trigonal intermetallic ZrNbMo4 [P-3m1, trigonal] was studied in HSEsol, where its bulk modulus B_0 equals 230 GPa.
Within BEEF-vdW, monoclinic VHf2S2Se4 [C2, monoclinic] is found to have a magnetic moment per atom of 0.11 Bohr magnetons per atom.
Mg2Zn5STe6 [R3m] was studied in PBEsol, where its mean atomic volume equals 28.0 Å^3/atom.
tetragonal titanium copper arsenide Ti2CuAs4 [P-4m2, tetragonal] was studied in PBEsol, where its average DOS within approximately ±0.2 eV of the Fermi level equals 0.398 states/eV per atom, its G_Hill equals 48.89 GPa, its Hill Young's modulus E_H equals 128.6 GPa, its elastic stiffness constant C11 equals 185.0 GPa, its elastic stiffness constant C12 equals 100.0 GPa and its elastic stiffness constant C13 equals 90.54 GPa.
Within PBEsol, tetragonal magnesium hafnium antimonide MgHfSb [P4/nmm, tetragonal] is found to have an elastic stiffness constant C33 of 161.8 GPa, an elastic stiffness constant C44 of 33.09 GPa, an intraband plasma frequency ω_p (isotropic average) of 3.156 eV, an in-plane Drude plasma frequency of 3.792 eV, a c-axis Drude plasma frequency of 1.064 eV and a ρ_0λ averaged over transport directions of 30.80 10⁻¹⁶ Ω m².
Within optB88-vdW, rhombohedral ordered AlP0.5Sb0.5 [R3m, rhombohedral] is found to have a min. optical phonon freq. at Γ (imag. as negative) of 45.94 cm⁻¹.
Within PET-MAD-S 1.6 (machine-learned potential), Cu2AlBSe4 [I-4] (+1.5% uniaxial strain along [001]) is found to have a mean atomic volume of 19.3 Å^3/atom.
cubic intermetallic Li3Tl [Fm-3m, cubic] (at a pressure of 3 GPa) was studied in LDA (remark: without LO-TO splitting), where its ω_max(Γ) equals 400 cm⁻¹.
1T-HfSe2 (-0.75% (0001) biaxial strain) was studied in M08-SO, where its computed minimum direct band gap equals 4.499 eV. Experimentally, unstrained HfSe2 (1T, P-3m1) has a smallest direct gap of 2.02 eV (reflectivity).
hexagonal intermetallic FePd5 [P-62m, hexagonal] was studied in PBEsol (remark: without LO-TO splitting), where its ω_max(Γ) equals 234 cm⁻¹.
Within LAK, tetragonal intermetallic YNbGa [P4/nmm, tetragonal] (lattice parameters set to YNbSi values) is found to have an average DOS within approximately ±0.2 eV of the Fermi level of 0.542 states/eV per atom.
tetragonal Cs2TaOBrCl4 [I4mm, tetragonal] was studied in r²SCAN, where its mean atomic volume equals 31.7 Å^3/atom.